Computed values

DFT (r2SCAN) gives MgZr$_3$N in Cmcm, #63 a magnetic moment of 0.00 μB per atom.

r²SCAN+rVV10 predicts that AlTe$_2$Br$_4$ in I4/mmm, #139 has a magnetic moment of 0.00 μB per atom.

DFT (PBEsol) predicts that TaCrBe in Imma, #74 has a magnetic moment of 0.00 μB per atom.

DFT (r2SCAN) gives α-cristobalite SiO2 in P41212 a magnetic moment of 0.00 μB per atom.

r²SCAN+rVV10 gives Cd$_3$InNS$_3$ in Pmn2$_1$, #31 a magnetic moment of 0.00 μB per atom.

DFT (r2SCAN) gives CaY$_3$Si$_8$ in P$\bar{4}$m2, #115 a magnetic moment of 0.00 μB per atom.

DFT (r2SCAN) predicts that Sc6Zn2N in Fm-3m has a magnetic moment of 0.00 μB per atom.

DFT (r2SCAN) predicts that Cu$_2$ZnSnS$_4$ in I$\bar{4}$, #82 has a magnetic moment of 0.00 μB per atom.

DFT (r2SCAN) predicts that Ta2Mn in I4/mcm has a magnetic moment of 0.46 μB per atom.

DFT (r2SCAN) predicts that LuYO3 in P63/mmc has a magnetic moment of 0.00 μB per atom.

DFT (r2SCAN) predicts that SrLa$_5$Ga$_5$HfO$_{18}$ in P3, #143 has a magnetic moment of 0.00 μB per atom.

DFT (r2SCAN) gives Al5WO9 in P-3 a magnetic moment of 0.00 μB per atom.

DFT (r2SCAN) predicts that Ta$_2$Ni$_3$Ge in P6$_3$/mmc, #194 has a magnetic moment of 0.50 μB per atom.

DFT (r2SCAN) gives Nb$_6$AuIn in Pm$\bar{3}$, #200 a magnetic moment of 0.00 μB per atom.

DFT (r2SCAN) predicts that ScZr$_5$Al$_2$ in P4/mmm, #123 (remark: the magnetic order is undecided) has a magnetic moment of 0.07 μB per atom.

r²SCAN+rVV10 gives Y5C2Te3 in P63/mmc a magnetic moment of 0.00 μB per atom.

r²SCAN+rVV10 gives Cd$_4$OS$_3$ in I$\bar{4}$2m, #121 a magnetic moment of 0.00 μB per atom.

r²SCAN+rVV10 predicts that Hf$_3$B$_4$C in R$\bar{3}$m, #166 has a magnetic moment of 0.00 μB per atom.

DFT (r2SCAN) gives Lu$_2$Zr$_2$Cu$_2$O in I4/mmm, #139 a magnetic moment of 0.00 μB per atom.

DFT (PBEsol) predicts that Hf$_2$PtBe$_3$ in P6$_3$/mmc, #194 has a magnetic moment of 0.00 μB per atom.

DFT (r2SCAN) gives Al$_2$WO$_6$ in P4$_2$/mnm, #136 a magnetic moment of 0.00 μB per atom.

DFT (r2SCAN) gives ScZrTiReOs$_2$ in P4mm, #99 (remark: the magnetic order is undecided) a magnetic moment of 0.05 μB per atom.

DFT (r2SCAN) predicts that Ni$_9$AlGe$_2$ in P4/mmm, #123 (remark: the magnetic order is undecided) has a magnetic moment of 0.12 μB per atom.

DFT (r2SCAN) predicts that Mg$_2$Ir$_2$B in Immm, #71 has a magnetic moment of 0.00 μB per atom.

r²SCANh gives CsK$_3$SnGe$_8$ in I4mm, #107 a magnetic moment of 0.00 μB per atom.

DFT (r2SCAN) gives Sc$_3$B$_4$O in R$\bar{3}$m, #166 a magnetic moment of 0.00 μB per atom.

DFT (r2SCAN) predicts that L12 ErAl$_3$ (remark: 4f moments left out) has a magnetic moment of 0.00 μB per atom. As measured, it has a saturation moment per atom of 1.163 μB (in a saturating field, 2 K, SQUID magnetometry).

DFT (r2SCAN) gives ordered Ga$_{0.25}$Al$_{0.75}$N in P$\bar{4}$3m, #215 a magnetic moment of 0.00 μB per atom.

DFT (PBEsol) predicts that TaCo$_2$Be in P4/mmm, #123 has a magnetic moment of 0.00 μB per atom.

DFT (r2SCAN) gives Ca$_3$MgHf$_3$ZrO$_{12}$ in P4$_1$, #76 a magnetic moment of 0.00 μB per atom.

r²SCAN+rVV10 predicts that Hg$_4$InGa$_7$O$_{16}$ in R$\bar{3}$m, #166 has a magnetic moment of 0.00 μB per atom.

DFT (r2SCAN) predicts that MnFeB$_2$ in Pmc2$_1$, #26 has a magnetic moment of 1.09 μB per atom. When MnFeB2 (alloy, Pnma) is measured, the saturation moment per atom is 0.6816 μB (magnetometry).